With r2SCAN meta-GGA, we obtain for Li₇In₂ (space group P3̄m1) a volume of 18.4 Å³/atom. With r2SCAN+rVV10, we obtain for GaSn2Bi (space group I-42d) a volume of 33.3 Å³/atom. Calculations on spinel zinc manganite with r2SCAN+U yield a volume of 10.8 Å³/atom. Measurements on it find a volume of 10.80 Å³/atom (diffraction). Calculations on CuMg₂InSe₄ (space group I4̄2m) with r2SCAN meta-GGA yield a volume of 25.4 Å³/atom. With HSE06 hybrid DFT, we obtain for In₅P₃Te₃ (space group Pmm2) a volume of 30.2 Å³/atom. With r2SCAN meta-GGA, we obtain for Mn₂FeAl₃ (space group P4/mmm) a volume of 13.3 Å³/atom. Calculations on ZnMnSi₂O₆ (space group C2/c) with r2SCAN+rVV10 yield a volume of 11.3 Å³/atom. With r2SCAN meta-GGA, we obtain for Fe₆BP (space group C2) a volume of 10.7 Å³/atom. With DFT (PBEsol), we obtain for NiPdSi₂ (space group P2₁/m) a volume of 13.2 Å³/atom. With DFT-LDA, we obtain for Zr₆CN (space group P3̄1c) a volume of 17.7 Å³/atom. Calculations on Y₃InN₂ (space group P6₃/mmc) with DFT-LDA yield a volume of 18.0 Å³/atom. With r2SCAN meta-GGA, we obtain for Ti₂Al (space group P6₃/mmc) a volume of 16.4 Å³/atom. With r2SCAN+rVV10, we obtain for Sc3Bi2Te (space group C2/m) a volume of 26.2 Å³/atom. Calculations on Zr3CTe (space group Cmcm) with r2SCAN+rVV10 yield a volume of 18.7 Å³/atom. With r2SCAN+rVV10, we obtain for RbCN₃H₄ (space group Pnma) a volume of 9.9 Å³/atom. Measurements on it find a volume of 10.13 Å³/atom (10 K, diffraction). Calculations on MgZrIn₂ (space group I4/mmm) with r2SCAN+rVV10 yield a volume of 21.8 Å³/atom. Calculations on Y5CuSe4 (space group C2/m) with r2SCAN meta-GGA yield a volume of 24.0 Å³/atom. With r2SCAN meta-GGA, we obtain for TiCd (space group P4/nmm) a volume of 18.8 Å³/atom. In the lab, TiCd (P4/nmm) shows a volume of 18.88 Å³/atom (diffraction). With HSEsol, we obtain for Ga16Al16BiAs31 (space group Fmm2) a volume of 22.7 Å³/atom. Calculations on CrB-type strontium monosilicide with r2SCAN+rVV10 yield a volume of 27.4 Å³/atom. In the lab, it shows a volume of 27.64 Å³/atom (diffraction). With r2SCAN meta-GGA, we obtain for delta-tantalum mononitride (space group Fm3̄m) (without spin polarization) a volume of 10.6 Å³/atom. When TaN (P6/mmm) is measured, the volume is 11.28 Å³/atom (diffraction). With r2SCAN meta-GGA, we obtain for Ac5SnTe4 (space group I4/m) a volume of 38.4 Å³/atom. Calculations on As2O3 (space group P21) with r2SCAN+rVV10 yield a volume of 15.9 Å³/atom. When As2O3 (P21/c) is measured, the volume is 16.25 Å³/atom (100 K, diffraction). Calculations on PdAg₃ (space group I4/mmm) with r2SCAN meta-GGA yield a volume of 16.6 Å³/atom. With r2SCAN meta-GGA, we obtain for SmCo₂Si₂ (space group I4/mmm) a volume of 14.9 Å³/atom. With r2SCAN meta-GGA, we obtain for trinickel silicide (space group I4/mmm) a volume of 10.4 Å³/atom. With r2SCAN meta-GGA, we obtain for Ba2Cu5Si4 (space group C2/m) a volume of 19.6 Å³/atom. With r2SCAN meta-GGA, we obtain for ZrNbSi (space group Pnma) a volume of 18.1 Å³/atom. Calculations on CaSc₂Se₄ (space group Fd3̄m) with r2SCAN+rVV10 yield a volume of 27.1 Å³/atom. Calculations on Ce₃NpO₈ (space group R3̄m) with DFT (PBEsol) yield a volume of 13.0 Å³/atom. Calculations on BiAsTeSe₂ (space group R3m) with vdW-DF3-opt2 yield a volume of 27.5 Å³/atom. Calculations on Nb₃Mo₂Ru (space group Cmmm) with r2SCAN meta-GGA yield a volume of 16.4 Å³/atom.